crystal & symmetry & system & measured & functional & result \\
\hline
CeAgCuGe2 & No. 119 & -0.5% equibiaxial strain in (001) & - & PBE & maximum spin magnetic moment on a single atom 0.653 μB; strain energy per atom 0.366 meV atom⁻¹; mean in-plane stress σ_∥ (positive = tensile) -0.656 GPa \\
zinc-blende InSb & F-43m & - & shear modulus = 22.1 GPa (isotropic average of measured elastic constants), Young's modulus = 61.9 GPa (zincblende, isotropic polycrystal average), C11 = 68.47 GPa (zincblende, 298 K), C12 = 37.9 GPa, C44 = 31.32 GPa (sphalerite, single crystal, extrapolated to 0 K), Poisson's ratio = 0.298 (isotropic average of measured elastic constants) & PBE & polycrystalline shear modulus in the Voigt-Reuss-Hill approximation 19.08 GPa; isotropic Young's modulus in the Voigt–Reuss–Hill (VRH) scheme 48.79 GPa; elastic constant C11 53.66 GPa; elastic constant C12 28.17 GPa; elastic constant C44 25.01 GPa; VRH Poisson's ratio 0.278 \\